Computed values

Q: What does AM05 give for diopside (CaMgSi2O6) (C2/c)?
A: The isotropic shear modulus is 64.2 GPa, the isotropic Young's modulus is 158 GPa, the isotropic Poisson's ratio is 0.234, the elastic constant C11 is 188 GPa, the elastic constant C12 is 64.3 GPa and the elastic constant C13 is 51.3 GPa.
Experimentally, it has a shear modulus of 67 GPa (Ca-pyroxene), a Young's modulus of 165 GPa (diopside, polycrystal, quasi-isotropic average) and a Poisson's ratio of 0.26 (diopside).

Q: What does vdW-DF2 give for 1T-VSe2 (P-3m1)?
A: The spin moment of V is 1.17 μB.

Task: estimate the BLYP result for CeNi2Al3 (P6/mmm).
Answer: lattice constant a 5.384 Å and lattice constant c 4.068 Å
As measured, CeNi2Al3 (P6/mmm) has a = 5.329, c = 4.052 Å (polycrystal, powder X-ray diffraction).

Task: estimate the optB88-vdW result for matlockite-type BaClF.
Answer: bulk modulus 48 GPa
When it is measured, the bulk modulus is 44 GPa (single crystal, 298 K, ultrasonic pulse echo and Brillouin scattering).